DFT results

Within PET-OMAD-S (machine-learned potential), Ga3Al5P4As4 in Cm, No. 8 is found to have a polycrystalline longitudinal sound velocity of 5.549 km s⁻¹, a speed of sound (shear waves, polycrystal) of 3.056 km s⁻¹ and a Debye temperature ΘD from the average sound velocity of 361.8 K.
Cd2GeSe4 in Fmm2, No. 42 was studied in r²SCAN, where its strong optical absorption onset E_onset at 10 μm⁻¹ equals 2.665 eV, its reflectance R at λ = 589 nm equals 24.71 %, its n(589 nm) equals 2.967, its extinction coefficient at 589 nm equals 0.162, its n(193 nm) equals 2.001 and its extinction coefficient at 193 nm equals 1.627.
Within GAM, the (010) facet of RbCl2F in Cm, No. 8 (4.6 Å slab) is found to have an EA of 3.43 eV.
Pb substituting for Sc in thortveitite (Sc2Si2O7) in C2/m (1 in 6) was studied in HSE, where its theoretical widest band gap in the vicinity of the Fermi level equals 3.711 eV, its theoretical energy of the lowest unoccupied state relative to the highest occupied state equals 1.222 eV, its net spin magnetization integrated over the cell equals 1 μB and its maximum atom-resolved spin moment equals 0.309 μB.
Within r²SCAN, Sb substituting for As (site 1 of 2) in Nb4AsP3 in Cm (1 in 4) is found to have a substitution energy E_sub of 1.77 eV.
A neutral Cu vacancy (site 4 of 6) in Cu9Al4 in P-43m (52-atom cell) was studied in r²SCAN+D4, where its mean density of states in a window of roughly ±0.4 eV centred on EF equals 0.200 states/eV per atom.
A (111)-oriented film of Co6Hf2B (roughly 9 angstroms thick, using the ordered phase's crystallographic axes, outermost cobalt atoms replaced by iridium) was studied in HSE, where its theoretical electronic band gap equals 0.00 eV.
S substituting for O (2-fold site) in NaInGe2O6 in C2/c (1 in 24) was studied in HSE, where its lattice parameter a equals 10.38 angstrom, its lattice parameter b equals 9.214 angstrom, its unit-cell parameter c equals 5.725 angstrom, its average distance from the dopant site to its 2 nearest neighbors equals 2.182 angstrom and its lattice volume change on a per-atom basis equals 2.357 %.
The (10-10) facet of CuNi in P63/mmc, No. 194 (4.3 Å slab) was studied in PBEsol+DMFT, where its maximum dynamically screened moment of a d shell in the paramagnetic state equals 0.504 μB, its maximum instantaneous local moment of a d shell equals 1.007 μB and its mass enhancement m*/m equals 2.657.
Within HISS, the (110) surface of Hf3MnN in Cmcm (6.2 Å film) (remark: doubtful: this k-mesh is coarse for a metal) is found to have a workfunction of 3.30 eV.
Within vdW-DF3-opt1, a neutral Si-on-Sn antisite (site 4 of 5) in Si6GeSn5 in Cm (36-atom cell) is found to have a mean density of states in a window of roughly ±0.4 eV centred on EF of 0.109 states/eV per atom.
B20 iron monosilicide was studied in HSE, where its theoretical widest band gap in the vicinity of the Fermi level equals 1.465 eV and its theoretical energy of the lowest unoccupied state relative to the highest occupied state equals 1.465 eV. In experiments on FeSi (P213), the band gap is 0.05 eV (B20 (ε)).
Within r²SCAN+SOC, the (001) surface of Zr4TaN4 in I4/m (4.6 Å film) is found to have a surface energy of 1.70 J m-2.
CrLiCs2Br6 in P-3m1, No. 164 was studied in r²SCAN, where its V/N equals 31.9 Å³/atom.
Within GGA-PBEsol, a neutral bismuth-on-bromine antisite defect (BiBr) in a sheet of bismuth selenobromide (calculated in a cell of 36 atoms) (remark: doubtful) is found to have an ionisation energy of 5.63 eV.
Within PBEsol+DMFT, the (11-20) facet of SnAuNiSb in P3m1, No. 156 (6.2 Å slab) is found to have a maximum dynamically screened moment of a d shell in the paramagnetic state of 0.079 μB, a maximum instantaneous local moment of a d shell of 0.957 μB and a mass enhancement m*/m of 1.134.
The (100) surface of Pd2GeSi in P21 (9.8 Å film) was studied in DFT-LDA, where its theoretical electronic band gap equals 0.00 eV.
Within r²SCAN+SOC, a neutral platinum-on-zinc antisite defect (PtZn) (site 2 of 2) in Zn3Pt4Ta in P4/mmm, No. 123 (32-atom supercell, referenced to the pure elements) is found to have a defect formation enthalpy ΔHf of 1.09 eV.
Within r²SCAN, the (001) facet of ordered Cs0.5Li0.5Cl in P4/nmm, No. 129 (9.4 Å slab) is found to have a surface energy of 0.10 J m-2.
Within WC, a neutral palladium-on-antimony antisite defect (PdSb) (4-fold site) in AgPd4Ca2Sb3 in P-4m2, No. 115 (30-atom supercell, referenced to the pure elements) (remark: doubtful: it includes the strain energy of another functional's geometry) is found to have a defect formation enthalpy ΔHf of 1.52 eV.
Within r²SCAN, a (101)-oriented film of Al3PtRu2 (~11 Å thick ({310} of the parent cubic lattice), outermost Al replaced by Ge) is found to have a mean density of states in a window of roughly ±0.2 eV centred on EF of 0.520 states/eV per atom.
Within r²SCAN+rVV10, a tellurium substitutional on indium (TeIn) in delafossite silver indium oxide (site fraction 1/7) is found to have a substitution energy E_sub of 4.04 eV.
Within MACE-MPA-0 (machine-learned potential), the (10-10) facet of Sn2AuCo3 in P-3m1, No. 164 (11.2 Å slab) is found to have a surface energy of 1.22 J m-2.
The (100) surface of Co2PdSi2 in P4/mbm (9.9 Å film) was studied in GGA-PBEsol, where its workfunction equals 4.91 eV.
Within HSE, HZn2BO4 in P21, No. 4 is found to have a theoretical widest band gap in the vicinity of the Fermi level of 4.880 eV and a theoretical energy of the lowest unoccupied state relative to the highest occupied state of 4.880 eV. In the lab, HZn2BO4 (P21) shows a band gap of 5.33 eV (powder, 295 K, diffuse reflectance).
Within HSE06+D3(BJ), WTa3Se8 in Cm, No. 8 (remark: doubtful: it includes the strain energy of another functional's geometry) is found to have an E_f of -0.84 eV/atom.
Within MACE-MPA-0 (machine-learned potential), Ti2V2O7 in P-1, No. 2 is found to have a G_VRH of 43.03 GPa, a Hill Young's modulus EH of 114.6 GPa, a Poisson's ratio νH in the Hill approximation of 0.331, a polycrystalline longitudinal sound velocity of 6.788 km s⁻¹, a speed of sound (shear waves, polycrystal) of 3.409 km s⁻¹ and a Debye temperature ΘD from the average sound velocity of 488.9 K.
Within HSE, a silver substitutional on hafnium (AgHf) in tetragonal strontium hafnate (site fraction 1/6) (remark: doubtful) is found to have a net spin magnetization integrated over the cell of 0.500 μB and a maximum atom-resolved spin moment of 0.221 μB.
Within GGA-PBEsol, the (110) facet of ordered SnSe0.25Te0.75 in P2/c, No. 13 (11.1 Å slab) is found to have an EA of 3.81 eV.
A calcium substitutional on sodium (CaNa) in AgNa2P in Cmcm, No. 63 (site fraction 1/16) was studied in MACE-MPA-0 (machine-learned potential), where its substitution energy E_sub equals -0.98 eV.
Within r²SCAN, an yttrium substitutional on strontium (YSr) in double perovskite InSr2SbO6 (doped with 12.5% yttrium) is found to have a lattice parameter a of 5.721 angstrom, a lattice parameter b of 5.806 angstrom, a unit-cell parameter c of 9.924 angstrom, an average distance from the dopant site to its 8 nearest neighbors of 2.499 angstrom and a lattice volume change on a per-atom basis of 0.718 %.
Ru3FeBe4Si4 in Imm2, No. 44 was studied in r²SCAN, where its E_f equals -0.49 eV/atom.